Crystal & Symmetry & Case & Functional & Remark & Result & expt. \\
\hline
SnZnSi$_2$O$_6$ & C2/c & (001) slab, 5.1 Å thick & DFT (r2SCAN) & - & VBM depth below vacuum 7.06 eV & - \\
W$_2$MoGe$_2$Si$_4$ & Fmm2 & (100) slab, 4.6 Å thick & DFT (PBEsol) & - & work function φ 4.72 eV & - \\
YCo$_4$B & P6/mmm & - & DFT (PBEsol) & - & average DOS within approximately ±0.4 eV of the Fermi level 1.145 states/eV per atom; DOS spin polarization near E$_F$ -51.50 %; highest spin moment of any atom 1.533 Bohr magnetons & ordered moment = 0.6 μB (powder, for Co, neutron diffraction) \\
LiGaS$_2$ & Pmn2$_1$ & (100) slab, 9.5 Å thick & DFT (PBEsol) & - & average nearest-neighbour interatomic distance 2.251 angstrom; slab thickness d between the centres of the outermost atoms 8.278 angstrom; minimum nearest-neighbour distance 2.142 angstrom & - \\
Ga$_3$PAsSb & P3m1 & (11$\bar{2}$0) slab, 8.1 Å thick & DFT (PBE) & - & VBM depth below vacuum 4.76 eV & - \\
Zr$_4$Pd$_2$O & Fd$\bar{3}$m & neutral H interstitial (H$_{\mathrm{i}}$), vs. pure elements, 28 atoms/cell & AM05 & doubtful: it includes the strain energy of another functional's geometry & defect formation energy -0.40 eV & - \\
Ba$_2$MnSnO$_6$ & P$\bar{3}$m1 & - & hybrid DFT (HSE06) & - & total magnetic moment per atom 0.30 μB per atom & - \\
BiSb$_5$Te$_9$ & Cm & atomically thin sheet, layer count 2 & PBE+D3(BJ) & - & average nearest-neighbour interatomic distance 3.028 angstrom; thickness between the outermost atoms 17.54 angstrom; mean interlayer distance 10.07 angstrom & - \\
ThNiIn & P$\bar{6}$2m & - & rVV10 & - & average DOS within approximately ±0.4 eV of the Fermi level 0.663 states/eV per atom & - \\
Li$_3$FeF$_6$ & P$\bar{3}$1m & O substitutional on F (O$_{\mathrm{F}}$), 5.56% O substitution & hybrid DFT (HSE06) & - & theoretical HOMO-LUMO energy gap ΔE$_{HL}$ 3.482 eV; net spin magnetisation per cell 14 Bohr magnetons; highest spin moment of any atom 4.343 Bohr magnetons & - \\
MgZnO$_2$ & P$\bar{4}$m2 & - & DFT (PBE) & - & bulk elastic modulus 121 GPa & - \\
BiSb$_3$SeTe$_5$ & Cm & atomically thin sheet, 1-layer slab & PBE+D3(BJ) & - & average nearest-neighbour interatomic distance 2.966 angstrom; thickness between the outermost atoms 7.513 angstrom; a-axis lattice constant 4.223 angstrom; unit-cell parameter b 7.323 angstrom & - \\
Rb2AgInBr6 & Fm-3m & - & PET-MAD-S 1.6 (machine-learned potential) & - & atomic volume 33.0 Å³/atom & - \\
ZnGeN$_2$ & R3m & (11$\bar{2}$0) slab, 4.8 Å thick & DFT-LDA & - & VBM depth below vacuum 5.91 eV & - \\
Sr₂HfRuO₆ & I4/m, #87 & (100) facet, t_film = 8.4 Å & PW91 & - & work function φ 4.05 eV & - \\
HfZrCN & R3m & neutral N vacancy, 28-atom cell & revPBE & - & average DOS within approximately ±0.4 eV of the Fermi level 0.236 states/eV per atom & - \\
WMoSeTe3 & P-3m1 & Bi substituting for Te (site 2 of 3), 1 in 18 & revPBE & doubtful: it includes the strain energy of another functional's geometry & substitution energy 1.50 eV & - \\
OsPtO$_4$ & Cmmm & - & DFT (PBE) & - & average DOS within approximately ±0.2 eV of the Fermi level 0.527 states/eV per atom & - \\
Al & - & (110) surface slab, roughly 10 Å in thickness, outermost Al sites occupied by Cu & DFT (PBE) & - & average DOS within approximately ±0.2 eV of the Fermi level 0.327 states/eV per atom & - \\
InGaAlAs$_3$ & P3m1 & Sn substitutional on In (Sn$_{\mathrm{In}}$), 1 in every 4 substituted & SevenNet-l3i5 (machine-learned potential) & - & substitution energy 0.45 eV & - \\
TaNbC2 & R-3m & neutral Nb-on-Ta antisite, 28-atom cell & DFT (PBEsol) & - & average DOS within approximately ±0.4 eV of the Fermi level 0.329 states/eV per atom & - \\
Ba2Fe4S3Se3 & Amm2 & Br substituting for Se (4-fold site), 1 in 6 & DFT (PBEsol) & - & average DOS within approximately ±0.4 eV of the Fermi level 0.726 states/eV per atom; DOS spin polarization near E$_F$ -12.72 %; net spin magnetisation per cell 21.53 Bohr magnetons; highest spin moment of any atom 2.671 Bohr magnetons & - \\
HfGeO$_4$ & Cmmm & neutral vacant Hf site (Va$_{\mathrm{Hf}}$), biaxially strained by -0.8% in the (010) plane (ordered-cell indices), supercell of 24 atoms, chemical potentials of the pure elements & MACE-MPA-0 (machine-learned potential) & - & defect formation energy 14.97 eV & - \\
NbPSe & Immm & (001) slab, 18.6 Å thick & DFT (r2SCAN) & - & average DOS within approximately ±0.2 eV of the Fermi level 0.421 states/eV per atom & - \\
fcc Cu & - & (001) slab, 3.6 Å thick & BLYP & doubtful & work function φ 4.36 eV & work function = 4.6 eV (single crystal, (001) face) \\
Ga$_4$Se$_3$S & P3m1 & neutral S interstitial (S$_{\mathrm{i}}$), biaxially strained by -2.4% in the (0001) plane, supercell of 32 atoms, pure-element chemical potentials & r²SCAN+rVV10 & doubtful: it includes the strain energy of another functional's geometry & defect formation energy 1.81 eV & - \\
zincblende CdTe & F$\bar{4}$3m & (110) slab, 11.5 Å thick & revPBE+D3 & - & CBM depth below vacuum 3.65 eV & CdTe (F-43m): electron affinity = 4.28 eV (p-type) \\
Bi$_2$O$_2$Se & I4/mmm & (101) slab, 3.7 Å thick & DFT-LDA & - & VBM depth below vacuum 5.30 eV & Bi2O2Se (I4/mmm): ionisation energy = 5.1 eV (n-type, valence band level) \\
W$_2$MoSi$_6$ & C222 & neutral vacant Si site (Va$_{\mathrm{Si}}$) (next to 3 Mo, 5 Si and 2 W), vs. pure elements, 36 atoms/cell & PET-OMAD-S (machine-learned potential) & - & defect formation energy 1.02 eV & - \\
zincblende SiGe & - & (110) slab, 7.9 Å thick hydrogen-passivated film & DFT (PBE) & - & CBM depth below vacuum 3.36 eV & - \\
Mg$_2$SnS$_3$ & Immm & (010) slab, 5.5 Å thick & DFT (r2SCAN) & - & theoretical smallest valence-to-conduction band gap at the same k-point 2.799 eV & - \\
cassiterite (SnO$_2$) & - & (100) slab, 9.5 Å thick & PET-OMat-S (machine-learned potential) & - & surface energy γ 1.11 J/m^2 & - \\